Crystal & Symmetry & Case & Theory & Remark & Result & measured \\
\hline
RbLiSe & P4/nmm & - & PET-OMAD-S (machine-learned potential) & - & atomic volume 25.8 Å^3/atom & - \\
SnO2 & I-42d & - & GGA-PBEsol & - & compression modulus 13 GPa & SnO2 (rutile, P42/mnm): bulk modulus = 212.3 GPa \\
NiWMoAl & F-43m & keeping the TiWMoAl lattice & LDA & - & density of states within about 0.2 eV of the Fermi energy 0.874 states/eV per atom; mean Fermi speed 2.978 10⁵ m/s; maximum site-projected spin moment 0.001 μ_B & - \\
rock-salt BaTe & - & +2% biaxial strain in (001), no Poisson relaxation & r²SCAN & - & directionally averaged hole effective mass (harmonic mean) 0.447 m_0; energy difference ΔE with respect to the unstrained lattice 8.094 meV/atom; direction-averaged in-plane stress σ_ip (positive for tension) 1.441 GPa & - \\
hcp Mg & P63/mmc & - & LDA (VWN) & - & density of states within about 0.4 eV of the Fermi energy 0.399 states/eV per atom; direction-averaged Drude plasma frequency 7.984 eV; basal-plane Drude plasma energy ħω_p 7.742 eV; Drude plasma energy ħω_p along the c axis 8.447 eV; orientation-averaged ρλ product 8.986 10⁻¹⁶ Ω m²; bulk resistivity × MFP, basal plane 9.359 10⁻¹⁶ Ω m² & - \\
rock-salt BaSe & Fm-3m & -0.5% uniaxial strain along [110] & PET-MAD-S 1.6 (machine-learned potential) & - & energy difference ΔE with respect to the unstrained lattice 0.137 meV/atom; applied uniaxial stress (σ > 0 for tension) -0.256 GPa & - \\
antifluorite Li2S & Fm-3m & at 20 GPa & PET-OMAD-S (machine-learned potential) & without LO-TO splitting & ω_max(Γ) 546 cm-1 & Li2S (Fm-3m) at ambient pressure: highest zone-centre phonon = 373 cm⁻¹ (powder, Raman spectroscopy) \\
Sc2AlN3 & I4/mmm & +4.5% [001] uniaxial strain & GGA-PBEsol & - & atomic volume 10.6 Å^3/atom & - \\